WC run on Sr2Ta2O7 (space group Cmcm) (remark: doubtful: it includes the strain energy of another functional's geometry) finished: formation energy = -3.3 eV atom⁻¹
DD-RSH-CAM run on Rb2LiAsF6 (space group Fm-3m) finished: theoretical minimum vertical band gap = 8.882 eV
PET-MAD-S 1.6 (machine-learned potential) run on MgZr2Pt9 (space group P4/mmm), +1% biaxial strain in the (110) plane finished: elastic strain energy = 2.766 meV atom⁻¹, direction-averaged in-plane stress σ_ip (positive for tension) = 2.748 GPa
PET-OMAD-S (machine-learned potential) run on Pb4S4SnTe (space group I4mm), +1% axial strain in the [100] direction finished: elastic strain energy = 0.344 meV atom⁻¹, uniaxial stress (+ tensile, − compressive) = 0.393 GPa
hybrid DFT (HSE06) run on CuOF (space group C2/m), on the lattice of AgOF finished: theoretical bandgap = 0.3 eV
LDA (VWN) run on USbTe (space group P4/nmm) finished: net magnetic moment μ = 0.8 Bohr magnetons per atom [experimental value: saturation moment per atom 0.6433 μB (2 K, vibrating-sample magnetometry)]
B3LYP+SOC run on UNi5 (space group F-43m), +1% biaxial strain in the (001) plane finished: volume = 13 A^3/atom
DFT (PBEsol) run on CaCo3SiGe3O12 (space group R-3) finished: C44 = 84.57 GPa, largest local magnetic moment (spin contribution) = 2.477 μB, Poisson's ratio (Voigt–Reuss–Hill average) = 0.298, speed of sound (longitudinal, polycrystalline) = 7.890 km s⁻¹, v_t (polycrystal) = 4.234 km s⁻¹, Debye temperature (elastic) = 669.0 K
CHGNet 0.3.0 (machine-learned potential) run on beryllium phosphide (BeP2) (space group P21/c) finished: volume = 16 A^3/atom
GW (G₀W₀@PBE) run on galena (PbS) (space group Fm-3m), +1% biaxial strain in the (110) plane finished: theoretical minimum vertical band gap = 0.797 eV [experimental value: unstrained PbS (rocksalt, Fm-3m): smallest direct gap 0.41 eV (300 K, direct)]
r2SCAN+rVV10 run on Sr4CoAg3 intermetallic (space group R-3m) (remark: not the ground state) finished: N(E) within ~0.2 eV of E_F = 0.822 states/eV per atom, spin polarization around the Fermi energy = -10.28 %, largest local magnetic moment (spin contribution) = 1.962 μB
MS2 run on Pb5STe4 (space group R-3m), +2.25% equibiaxial strain in (11-20) finished: volume = 33 A^3/atom
DFT (PBEsol) run on Mg3Se2Te4Zn3 (space group P3m1) finished: volume = 28 A^3/atom
DFT (LDA) run on TiZr2Se3Te2S (space group Cm), on the lattice of HfZr2Se3Te2S finished: N(E) within ~0.2 eV of E_F = 0.247 states/eV per atom
PET-OMat-S (machine-learned potential) run on calcium cadmium sulfide (CaCd2S3) (space group C2/m) finished: formation energy = -1.0 eV atom⁻¹
SevenNet-0 (machine-learned potential) run on CeZnIn intermetallic (space group P63/mmc), +1.5% equibiaxial strain in (11-20) finished: elastic strain energy = 1.486 meV atom⁻¹, direction-averaged in-plane stress σ_ip (positive for tension) = 0.658 GPa